Computed values

Compound & Symmetry & System & Theory & Remark & Result & experiment \\
\hline
HfTi3Ge2Si6 & P2 & - & DFT-PBE & - & computed E$_{gap}$ 0.00 eV & - \\
ScInGaBN$_{4}$ & P2/m, No. 10 & - & DFT-PBEsol & - & lowest optical-branch frequency at the BZ center (negative for an imaginary mode) -92.45 cm-1; mean high-frequency relative permittivity 7.120 & - \\
IrPt$_{3}$Ge$_{2}$Si$_{2}$ & Pm, No. 6 & - & MACE-MPA-0 (machine-learned potential) & - & lowest optical-branch frequency at the BZ center (negative for an imaginary mode) 42.97 cm-1 & - \\
SnSi$_{4}$Ge$_{5}$ & I$\bar{4}$m2, No. 119 & -3.6% biaxial strain in the (001) plane, other dimensions held & DFT-HSE06 & doubtful: the step to a band edge, which was taken from another method's bands, may not hold here & computed minimum direct band gap 0.826 eV & - \\
TiSiC$_{2}$ & P3m1, No. 156 & P3m1 order with 25% unlike pairs & SevenNet-l3i5 (machine-learned potential) & - & volume per atom 11.7 Å³ per atom & - \\
SnMgO$_{2}$ & - & atomically thin sheet, -1% biaxial strain in its plane & DFT-PBE & doubtful & directionally averaged hole effective mass (harmonic mean) 1.542 m0 & - \\
GaAl$_{2}$Sb$_{3}$ & I$\bar{4}$m2, No. 119 & +1% uniaxial strain along [001] & DFT-r2SCAN & - & CBM effective mass 0.11 m0 & - \\
Mg$_{2}$CdZnO$_{4}$ & P4/mmm, No. 123 & +2% biaxial strain in the (110) plane, other dimensions held & HSE06@PBE & - & computed minimum direct band gap 3.491 eV & - \\
SnTiTe$_{4}$ & P$\bar{3}$m1, No. 164 & - & r²SCAN+rVV10 & - & volume per atom 30.3 Å³ per atom & - \\
SnCuO$_{2}$ & - & atomically thin sheet & DFT-r2SCAN & doubtful & density of electronic states g(E) within roughly 0.2 eV on either side of the Fermi level 0.222 states/eV per atom & - \\
1T-SnSe2 & P-3m1 & - & PBEsol+D3 & doubtful: the gap is so narrow that the bands may be inverted & directionally averaged hole effective mass (harmonic mean) 0.467 m0 & - \\
face-centered cubic cadmium & - & - & DFT-r2SCAN & - & volume per atom 21.8 Å³ per atom & Cd (P63/mmc): volume = 21.59 Å³/atom (diffraction) \\